Simulation summary

crystal; symmetry; case; measured; functional; remark; top optical phonon [cm⁻¹]
MgO4Sc2; R3m, No. 160; pressurized to 10 GPa; -; PBEsol; without LO-TO splitting; 709
Li2SnF6; P-31m; -; -; r2SCAN; without LO-TO splitting; 572
Pt3NiGeSi3; Pm; -; -; PET-OMat-S (machine-learned potential); without LO-TO splitting; 415
Cd2SSe; P4/mmm, No. 123; uniaxial strain ε = -0.8% along [001]; -; PBEsol+D3; without LO-TO splitting; 230
MgO2Zn; P3m1, No. 156; -; -; optB88-vdW; without LO-TO splitting; 540
BrFeNiP; -; two-dimensional crystal, -1.6% in-plane uniaxial strain perpendicular to the shortest lattice vector; -; PBEsol; without LO-TO splitting; 443
Ni4GeSi3; P21; -; -; PET-OMat-S (machine-learned potential); "doubtful: it relaxed to a cell whose proportions differ from the given one's by over 8%; without LO-TO splitting"; 398
MoSe2; -; two-dimensional crystal, in the unit cell of MoS2; -; Stillinger-Weber (force field); without LO-TO splitting; 398
AlGaInP3; P3m1, No. 156; -; -; PET-MAD-S 1.6 (machine-learned potential); without LO-TO splitting; 439
IrMoSi; F-43m, No. 216; -; -; r2SCAN; without LO-TO splitting; 291
cinnabar-type HgTe; -; -; HgTe (zinc blende, F-43m): highest zone-centre phonon 116 cm⁻¹ (film, 1.5 K, resonant Raman scattering); rev-vdW-DF2; without LO-TO splitting; 159
Ga3AlN4; P3m1; -; -; PBEsol; without LO-TO splitting; 757
Al4PAs3; R3m; on the lattice of Ga4PAs3; -; PET-OMat-S+D3(BJ) (machine-learned potential); without LO-TO splitting; 438
AlGaP2; P-4m2, No. 115; (001) in-plane biaxial strain of -1%; -; PBE; without LO-TO splitting; 428
Zr2AsN2; I4/mmm; at 2 GPa; -; LDA; without LO-TO splitting; 741
Nb6P7Ta; P-6m2, No. 187; -; -; PET-MAD-S 1.6 (machine-learned potential); without LO-TO splitting; 403